Crystal  Symmetry  System  Theory  Remark  Result  observed
LiBeBN₂  #119  -  r²SCAN  -  magnetic moment 0.00 μ_B/atom  -
MgMnO₂(OH)₂  #6  -  r²SCAN  -  bulk modulus B 139 GPa  -
CuFeF₆  #102  element: Li  r²SCAN  -  avg. E_bind of interstitial Li 5.29 eV atom⁻¹; average Li insertion potential vs. Li metal 5.29 V; volume expansion upon Li insertion 3.1 %; incorporated Li content x (atoms/f.u.) 1; energy above competing phases after full Li insertion 7 meV/atom  -
beta-Zr₂N₂S  -  -  r²SCAN  -  formation energy per atom -1.98 eV atom⁻¹  -
WMo2O6  P42nm  -  r²SCAN+U  -  magnetic moment 0.67 μ_B/atom  -
Ruddlesden-Popper Sr₂HfO₄  #139  -  r²SCAN  -  cell volume per atom 15.2 Å³/atom  -
ZrTi₂Co₄Sn  #139  -  r²SCAN  -  magnetic moment 0.50 μ_B/atom  -
LiAuSe₄  #11  -  HSE  -  computed minimum direct energy gap 1.55 eV  -
Tl₄Cu₃F₁₂  #148  -  r²SCAN  the magnetic order is undecided  magnetic moment 0.00 μ_B/atom  -
LiBe2B  Fm-3m  -  GGA-PBE  -  density 2.01 g/cc; formation energy with respect to competing phases 195 meV/atom; cohesive energy 3.73 eV atom⁻¹  -
GdRhC₆  #189  -  r²SCAN  -  density 5.84 g/cc; formation energy with respect to competing phases 54 meV/atom; cohesive energy 7.04 eV atom⁻¹; density of states at the Fermi level 0.16 per eV per atom  -
Sc₂Rh₃Ir₃B  #160  -  r²SCAN  -  computed band-gap energy 0.00 eV  -
LiPdGaF₆  #163  -  GGA-PBE  -  magnetic moment 0.00 μ_B/atom  -
Sc3Ru2Cu3Zn4  P4/mmm  no spin  r²SCAN  -  density 7.34 g/cc; cohesive energy 3.84 eV atom⁻¹; density of states at the Fermi level 0.32 per eV per atom  -
K₂BiBr₆  #14  -  r²SCAN+rVV10  -  density 4.23 g/cc; formation energy with respect to competing phases 64 meV/atom; cohesive energy 2.70 eV atom⁻¹  -
CuSeO₃  #129  -  r²SCAN+rVV10  -  density 4.41 g/cc; cohesive energy 3.46 eV atom⁻¹; density of states at the Fermi level 0.221 per eV per atom  -
BiMnO3  R3c  -  r²SCAN  -  highest magnetic moment on any atom 3.42 μB; μ0M 0.76 T; magnitude of the spin polarization at the Fermi level 100 %; min(E_non-FM) − EFM 58 meV per magnetic atom  BiMnO3 (C2/c): net moment = 0.78 μB/atom (at 5 K); BiMnO3 (monoclinic perovskite, C2): ordered moment = 3.2 μB (for Mn, 20 K, neutron powder diffraction)
EuAu₆Si₃  #65  -  r²SCAN  -  density 12.08 g/cc; formation energy with respect to competing phases 22 meV/atom; cohesive energy 3.97 eV atom⁻¹; density of states at the Fermi level 0.42 per eV per atom  -
CoAsO4  P3121  -  r²SCAN+U  -  formation energy per atom -1.23 eV atom⁻¹  -
SrCd  Pm-3m  -  r²SCAN  -  magnetic moment 0.00 μ_B/atom  -
Hg₂SnSe₄  #82  -  r²SCAN  -  formation energy per atom -0.33 eV atom⁻¹  -
Zr₂N₂Se  #194  -  r²SCAN  -  formation energy per atom -1.89 eV atom⁻¹  -
SrPdF₄  #131  -  HSE  -  computed band-gap energy 2.53 eV  -
NaLiSb₂O₄  #2  -  r²SCAN  -  formation energy per atom -1.65 eV atom⁻¹  -
KCOF3  Pnma  -  PBE0  -  magnetic moment 0.00 μ_B/atom  -
ScNi₂  #227  -  r²SCAN  -  elastic shear modulus 67.3 GPa; elastic modulus 177 GPa  -
SiB₂O₅  #82  -  GGA-PBE  -  cell volume per atom 25.3 Å³/atom  -
Ba₆Co₆O₁₇  #8  -  r²SCAN+U  -  formation energy per atom -1.95 eV atom⁻¹  -
LiFeS₂  #8  -  r²SCAN  -  cell volume per atom 19.9 Å³/atom  -
AgBI₄  #82  -  HSE  -  computed minimum direct energy gap 4.12 eV  -
cubic Rb₂GeF₆  -  -  HSE  -  computed band-gap energy 8.76 eV  -
Tl2CoF4  I4/mmm  -  r²SCAN  -  formation energy per atom -2.07 eV atom⁻¹  -